First-principles data

## sodium magnesium arsenide NaMgAs in P4/nmm, biaxially strained by -1.5% in the (001) plane
r2SCAN+rVV10 results
mean atomic volume: 22.1 Å³ per atom
lab value: unstrained NaMgAs (P4/nmm): volume = 23.18 Å³/atom (diffraction)

## NbTi2CN2 in Imm2
DFT-PBE results
mean atomic volume: 10.3 Å³ per atom

## B2 nickel monoaluminide in Pm-3m, at a pressure of 4 GPa
MEAM (force field) results
mean atomic volume: 11.6 Å³ per atom
lab value: NiAl (Pm-3m) at ambient pressure: volume = 11.96 Å³/atom (diffraction)

## calcium metasilicate in R-3c
MACE-MPA-0 (machine-learned potential) results
mean atomic volume: 9.4 Å³ per atom
lab value: CaSiO3 (P-1): volume = 13.23 Å³/atom (diffraction)

## GeSiO4 in C2, biaxially strained by -3% in the (001) plane
DFT-PBEsol results
mean atomic volume: 14.8 Å³ per atom

## sodium calcium antimonide NaCaSb in P4/nmm
MACE-MPA-0 (machine-learned potential) results
mean atomic volume: 33.7 Å³ per atom

## Al5C3N in P63/mmc, uniaxial strain ∥ [0001]: -2%
DFT-PBEsol results
mean atomic volume: 11.0 Å³ per atom
lab value: unstrained Al5C3N (P63mc): volume = 11.22 Å³/atom (diffraction)

## CdSrAsBr in Pmm2
DFT-PBEsol results
mean atomic volume: 29.8 Å³ per atom

## rock-salt SnTe in Fm-3m
r2SCAN+SOC results
mean atomic volume: 32.2 Å³ per atom
lab value: volume = 31.55 Å³/atom (diffraction)

## vanadium ruthenium oxide VRuO4 in Cmmm
DFT-PBE results
mean atomic volume: 10.2 Å³ per atom

## palladium monogermanide in P63/mmc, initialized in the NiAs-type phase
DFT-PBE results
mean atomic volume: 17.3 Å³ per atom
lab value: PdGe (Pnma): volume = 15.75 Å³/atom (diffraction)

## MoSeTe in P-3m1, biaxially strained by -1.2% in the (0001) plane
PBE+D3(BJ) results
mean atomic volume: 21.5 Å³ per atom

## GeSi7 in P-43m
GFN1-xTB (tight binding) results
mean atomic volume: 22.3 Å³ per atom

## Rh2P in Fm-3m
MACE-MPA-0 (machine-learned potential) results
mean atomic volume: 14.0 Å³ per atom
lab value: volume = 13.85 Å³/atom (diffraction)

## V5CN4 in I4/m
PET-OMat-S (machine-learned potential) results
mean atomic volume: 8.8 Å³ per atom

## gallium aluminum nitride GaAl2N3 in I-4m2
PET-MAD-S 1.6 (machine-learned potential) results
mean atomic volume: 10.8 Å³ per atom